Computed values

Task: estimate the MACE-MPA-0+D3(BJ) (machine-learned potential) result for monoclinic SnZnGe<sub>2</sub>N<sub>4</sub> (Cm) (remark: without LO-TO splitting).
Answer: ω<sub>max</sub>(Γ) 796 cm^-1

Task: estimate the PET-OMat-S (machine-learned potential) result for orthorhombic ordered Na<sub>0.5</sub>Li<sub>0.5</sub>InSe<sub>2</sub> (C222<sub>1</sub>) (remark: without LO-TO splitting).
Answer: ω<sub>max</sub>(Γ) 308 cm^-1

Task: estimate the PBE+D3(BJ) result for AlB3As4 (Imm2) (remark: without LO-TO splitting).
Answer: ω<sub>max</sub>(Γ) 890 cm^-1

Q: What does DFT (PBEsol) give for PtAl (Pm-3m) (on the lattice of NiAl) (remark: without LO-TO splitting)?
A: The ω<sub>max</sub>(Γ) is 365 cm^-1.

Q: What does MACE-MPA-0+D3(BJ) (machine-learned potential) give for orthorhombic Sc<sub>3</sub>TaO<sub>7</sub> (C222<sub>1</sub>) (remark: without LO-TO splitting)?
A: The ω<sub>max</sub>(Γ) is 935 cm^-1.

Task: estimate the PET-OMat-S (machine-learned potential) result for B27 TiSi (uniaxial [010] strain of -0.5%) (remark: without LO-TO splitting).
Answer: ω<sub>max</sub>(Γ) 444 cm^-1

Task: estimate the PBE+D3(BJ) result for monoclinic HfCl<sub>4</sub> (P2/c) (remark: without LO-TO splitting).
Answer: ω<sub>max</sub>(Γ) 385 cm^-1

Q: What does DFT (PBE) give for monoclinic ordered Sc<sub>0.5</sub>Al<sub>0.5</sub>BN<sub>2</sub> (Pm) (remark: without LO-TO splitting)?
A: The ω<sub>max</sub>(Γ) is 1178 cm^-1.

Q: What does DFT (PBE) give for antifluorite Li<sub>2</sub>Te (remark: without LO-TO splitting)?
A: The ω<sub>max</sub>(Γ) is 294 cm^-1.

Task: estimate the MACE-MPA-0 (machine-learned potential) result for Sn2Pb3Si3 (P3m1) (remark: without LO-TO splitting).
Answer: ω<sub>max</sub>(Γ) 269 cm^-1

Q: What does PET-OMat-S+D3(BJ) (machine-learned potential) give for InGa2Al3P6 (Pm) (remark: without LO-TO splitting)?
A: The ω<sub>max</sub>(Γ) is 457 cm^-1.

Task: estimate the PET-OMAD-S (machine-learned potential) result for trigonal ordered Si<sub>0.5</sub>Ge<sub>0.25</sub>Sn<sub>0.25</sub> (P3m1) (biaxially strained by +3% in the (0001) plane, cell otherwise fixed) (remark: without LO-TO splitting).
Answer: ω<sub>max</sub>(Γ) 352 cm^-1

Q: What does r2SCAN meta-GGA give for tetragonal HfSiSe (P4/nmm) (ε<sub>biax</sub> = +2% in the (001) plane) (remark: without LO-TO splitting)?
A: The ω<sub>max</sub>(Γ) is 336 cm^-1.

Task: estimate the DFT (PBE) result for orthorhombic LuHf<sub>2</sub>Zr (Pmm2) (remark: without LO-TO splitting).
Answer: ω<sub>max</sub>(Γ) 155 cm^-1

Task: estimate the PET-OMAD-S (machine-learned potential) result for wurtzite InAs (P63mc) (-4.5% biaxial strain in the (0001) plane, other dimensions held) (remark: without LO-TO splitting).
Answer: ω<sub>max</sub>(Γ) 238 cm^-1
As measured, InAs (P63mc) has a highest zone-centre phonon of 217.2 cm⁻¹ (nanostructure, 78 K, Raman scattering).

Task: estimate the PET-MAD-S 1.6 (machine-learned potential) result for orthorhombic CaSi<sub>6</sub>N<sub>8</sub> (Imm2) (remark: without LO-TO splitting).
Answer: ω<sub>max</sub>(Γ) 1092 cm^-1

Task: estimate the DFT-LDA result for orthorhombic ordered Si<sub>0.5</sub>Ge<sub>0.5</sub> (Pmma) (remark: without LO-TO splitting).
Answer: ω<sub>max</sub>(Γ) 492 cm^-1
In the lab, Si0.5Ge0.5 (diamond-type random alloy, Fd-3m) shows a highest zone-centre phonon of 490 cm⁻¹ (film, 300 K, Raman scattering).

Q: What does DFT-LDA give for hexagonal AlSn (P-6m2) (uniaxial [0001] strain of -3%) (remark: without LO-TO splitting)?
A: The ω<sub>max</sub>(Γ) is 241 cm^-1.

Q: What does PET-OMAD-S (machine-learned potential) give for rhombohedral ordered GaP<sub>0.5</sub>As<sub>0.5</sub> (R3m) (in the In<sub>2</sub>PAs lattice) (remark: without LO-TO splitting)?
A: The ω<sub>max</sub>(Γ) is 266 cm^-1.

Task: estimate the DFT (PBEsol) result for CdHgSTe (R3m) (at 0.5 GPa) (remark: without LO-TO splitting).
Answer: ω<sub>max</sub>(Γ) 260 cm^-1

Q: What does PET-MAD-S 1.6 (machine-learned potential) give for HfNb2WN4 (Pmm2) (remark: without LO-TO splitting)?
A: The ω<sub>max</sub>(Γ) is 666 cm^-1.

Q: What does DFT (PBE) give for cubic AgAl<sub>3</sub> (Pm-3m) (remark: without LO-TO splitting)?
A: The ω<sub>max</sub>(Γ) is 269 cm^-1.

Task: estimate the DFT (PBE) result for Heusler LiAg<sub>2</sub>In (Fm-3m) (remark: without LO-TO splitting).
Answer: ω<sub>max</sub>(Γ) 269 cm^-1

Q: What does r2SCAN+D4 give for hexagonal BP (P6<sub>3</sub>mc) (external pressure of 10 GPa) (remark: without LO-TO splitting)?
A: The ω<sub>max</sub>(Γ) is 867 cm^-1.
In experiments on BP (zinc blende, F-43m) at ambient pressure, the highest zone-centre phonon is 794 cm⁻¹ (300 K, Raman scattering).

Task: estimate the PET-OMat-S (machine-learned potential) result for Hg2Mg3S2Se3 (R3m) (remark: without LO-TO splitting).
Answer: ω<sub>max</sub>(Γ) 344 cm^-1

Task: estimate the vdW-DF result for cubic HgTaO<sub>3</sub> (Pm-3m) (remark: without LO-TO splitting).
Answer: ω<sub>max</sub>(Γ) 438 cm^-1

Task: estimate the WC result for hexagonal ZrN (P6<sub>3</sub>/mmc) (biaxially strained by -4.5% in the (0001) plane, cell otherwise fixed) (remark: without LO-TO splitting).
Answer: ω<sub>max</sub>(Γ) 696 cm^-1

Task: estimate the DFT (PBEsol) result for orthorhombic SbNbO<sub>4</sub> (Cmmm) (external pressure of 4 GPa) (remark: without LO-TO splitting).
Answer: ω<sub>max</sub>(Γ) 682 cm^-1

Q: What does DFT (PBEsol) give for trigonal LaAgOSe (P3m1) (remark: without LO-TO splitting)?
A: The ω<sub>max</sub>(Γ) is 297 cm^-1.

Q: What does SevenNet-l3i5 (machine-learned potential) give for tetragonal TaNiGa<sub>2</sub> (I4/mmm) (remark: without LO-TO splitting)?
A: The ω<sub>max</sub>(Γ) is 198 cm^-1.

Q: What does DFT (PBEsol) give for 3C-GeC (ε<sub>biax</sub> = -1% in the (001) plane) (remark: without LO-TO splitting)?
A: The ω<sub>max</sub>(Γ) is 671 cm^-1.

Task: estimate the DFT (PBEsol) result for hexagonal Ba<sub>3</sub>P (P6<sub>3</sub>/mcm) (remark: without LO-TO splitting).
Answer: ω<sub>max</sub>(Γ) 251 cm^-1